ordered Al0.75In0.25P (P-43m, no. 215), under biaxial strain of +1% in the (001) plane / PBE+D3 (remark: without LO-TO splitting) / highest optical phonon frequency at Γ 421 cm⁻¹
GeSe, sheet / rSCAN (remark: without LO-TO splitting) / highest optical phonon frequency at Γ 286 cm⁻¹
TeN2 (P63/mmc), on the lattice of WN2 / DFT (PBEsol) (remark: without LO-TO splitting) / highest optical phonon frequency at Γ 1472 cm⁻¹
GeO8Si2Sn (Imm2, no. 44) / SevenNet-l3i5 (machine-learned potential) (remark: without LO-TO splitting) / highest optical phonon frequency at Γ 870 cm⁻¹
AsAuCu2S4 (P-42m, no. 111) / PET-OMat-S (machine-learned potential) (remark: without LO-TO splitting) / highest optical phonon frequency at Γ 303 cm⁻¹
rock-salt AgCl (Fm-3m), +3% uniaxial strain along [001] / DFT-LDA (remark: without LO-TO splitting) / highest optical phonon frequency at Γ 146 cm⁻¹; vs lab value: unstrained AgCl (Fm-3m): highest zone-centre phonon 119 cm⁻¹ (25 K, far-infrared reflection)
HfTiO4 (P-4m2), on the lattice of HfSnO4 / SevenNet-0 (machine-learned potential) (remark: without LO-TO splitting) / highest optical phonon frequency at Γ 606 cm⁻¹
Bi2CaMg2 (P-3m1, no. 164) / PBEsol+D3 (remark: without LO-TO splitting) / highest optical phonon frequency at Γ 237 cm⁻¹
Al2CuNi (P4/mmm, no. 123), under biaxial strain of +2.4% in the (001) plane / DFT (PBEsol) (remark: without LO-TO splitting) / highest optical phonon frequency at Γ 382 cm⁻¹
As2Se3 (C2/m) / rVV10 (remark: without LO-TO splitting) / highest optical phonon frequency at Γ 227 cm⁻¹
NbRu4TaTi2 (P4/mmm, no. 123) / DFT (PBEsol) (remark: without LO-TO splitting) / highest optical phonon frequency at Γ 250 cm⁻¹
ordered MgS0.5Se0.5 (P3m1, no. 156) / DFT (PBE) (remark: without LO-TO splitting) / highest optical phonon frequency at Γ 323 cm⁻¹